When Cu$_2$FeInSe$_4$ in I$\bar{4}$2m, No. 121 is calculated with r2SCAN, the N(E) within ~0.4 eV of E$_F$ is 0.364 states/eV per atom, the spin polarisation of the electronic states near the Fermi level is -16.67 % and the maximum spin magnetic moment on a single atom is 3.590 Bohr magnetons.
We ran HSEsol on NbS$_2$Se$_2$Sn in C2/m, No. 12 and found that its N(E) within ~0.4 eV of E$_F$ is 0.263 states/eV per atom.
We ran r²SCAN-L on a neutral Mo-on-Hf antisite in HfMoSb in I4/mmm (30-atom cell) and found that its N(E) within ~0.4 eV of E$_F$ is 0.444 states/eV per atom.
We ran r2SCAN on In substituting for Pd (site 2 of 2) in D024 TiPd3 in P63/mmc (1 in 36) and found that its N(E) within ~0.4 eV of E$_F$ is 0.603 states/eV per atom.
We ran HSEsol on a Cd$_{Zn}$ center (next to 6 Ag and 4 Zn) in Ag$_7$SrZn$_5$ in C2, No. 5 (1 in 10) and found that its N(E) within ~0.4 eV of E$_F$ is 0.299 states/eV per atom.
We ran SG4 on a neutral V$_{In}$ center (next to 3 N and 1 P) in Al$_2$In$_4$N$_3$P$_3$ in Cm, No. 8 (36-atom cell) and found that its N(E) within ~0.4 eV of E$_F$ is 0.261 states/eV per atom.
When Fe$_3$Pd$_2$ in P4/mmm, No. 123 is calculated with HSE06, the N(E) within ~0.4 eV of E$_F$ is 0.406 states/eV per atom, the spin polarisation of the electronic states near the Fermi level is -52.48 % and the maximum spin magnetic moment on a single atom is 3.503 Bohr magnetons.
We ran r2SCAN on Fe$_5$NiPt$_4$ in Pmmm, No. 47 and found that its N(E) within ~0.4 eV of E$_F$ is 0.591 states/eV per atom, its spin polarisation of the electronic states near the Fermi level is -49.30 % and its maximum spin magnetic moment on a single atom is 3.173 Bohr magnetons.
We ran PBEsol on TaCo3 in I4/mmm and found that its N(E) within ~0.4 eV of E$_F$ is 1.207 states/eV per atom, its spin polarisation of the electronic states near the Fermi level is -28.50 % and its maximum spin magnetic moment on a single atom is 0.902 Bohr magnetons.
When a neutral Mg$_{La}$ center (12-fold site) in Ag$_4$La$_3$Mg in P4/mmm, No. 123 (32-atom cell) is calculated with rMS-RPBEl, the N(E) within ~0.4 eV of E$_F$ is 0.847 states/eV per atom.
We ran HSE06 on a Br$_{C}$ center (next to 6 Zr) in Al$_4$C$_5$Zr$_2$ in C2/m, No. 12 (1 in 15) and found that its N(E) within ~0.4 eV of E$_F$ is 0.119 states/eV per atom.
When Co$_2$Cu$_3$Zr$_3$ in P31m, No. 157 is calculated with r²SCAN+rVV10, the N(E) within ~0.4 eV of E$_F$ is 0.782 states/eV per atom.
When TaRhP in P31m is calculated with HSE06 (remark: doubtful: the average over energy may be far from the value at the Fermi level itself, and can even change the other way), the N(E) within ~0.4 eV of E$_F$ is 0.380 states/eV per atom.
When Al$_2$Yb in Fd$\bar{3}$m, No. 227 is calculated with r²SCAN+rVV10, the N(E) within ~0.4 eV of E$_F$ is 3.173 states/eV per atom.
When an As$_{Se}$ center in CaCu$_2$O$_4$Sb$_2$Se$_2$ in P$\bar{1}$, No. 2 (1 in 8) is calculated with rVV10, the N(E) within ~0.4 eV of E$_F$ is 0.416 states/eV per atom.
We ran optB86b-vdW on a neutral Bi$_{Mg}$ center in Bi$_3$Mg$_4$ in I$\bar{4}$3d, No. 220 (28-atom cell) and found that its N(E) within ~0.4 eV of E$_F$ is 0.466 states/eV per atom.
When C1b MnNiSb is calculated with PBEsol, the N(E) within ~0.4 eV of E$_F$ is 0.304 states/eV per atom, the spin polarisation of the electronic states near the Fermi level is 66.64 % and the maximum spin magnetic moment on a single atom is 3.618 Bohr magnetons. Experimentally, it has an ordered moment of 3.85 μB (for Mn, XMCD sum rules).
When a neutral V$_{S}$ center (next to 1 Hf and 2 Nb) in HfNb$_2$S$_8$Sn in P2/m, No. 10 (24-atom cell) is calculated with HSE06+D3(BJ), the N(E) within ~0.4 eV of E$_F$ is 0.201 states/eV per atom.
When Zr substituting for Ti in TiIrGe in P63/mmc (1 in 12) is calculated with r2SCAN, the N(E) within ~0.4 eV of E$_F$ is 0.588 states/eV per atom.
We ran r²SCAN+SOC on Pt substituting for Au (site 2 of 3) in Sr2Au4InSn3 in C222 (1 in 12) and found that its N(E) within ~0.4 eV of E$_F$ is 0.399 states/eV per atom.
When a neutral V$_{Pt}$ center (site 2 of 4) in Mg$_2$Pt$_9$Sb in P4/mmm, No. 123 (24-atom cell) is calculated with optB86b-vdW, the N(E) within ~0.4 eV of E$_F$ is 0.615 states/eV per atom.
When a Sc$_{Sb}$ center (site 1 of 3) in delta-Sb$_2$Te (1 in 24) is calculated with r²SCAN+D3(BJ) (remark: doubtful), the N(E) within ~0.4 eV of E$_F$ is 0.235 states/eV per atom.
We ran HISS on a neutral V$_{Rh}$ center in Pd$_7$Rh$_2$ in P$\bar{3}$1m, No. 162 (27-atom cell) and found that its N(E) within ~0.4 eV of E$_F$ is 0.917 states/eV per atom.
When Bi substituting for Sn (8-fold site) in Hf5Sn4 in P63/mcm (1 in 16) is calculated with r²SCAN+rVV10, the N(E) within ~0.4 eV of E$_F$ is 0.451 states/eV per atom.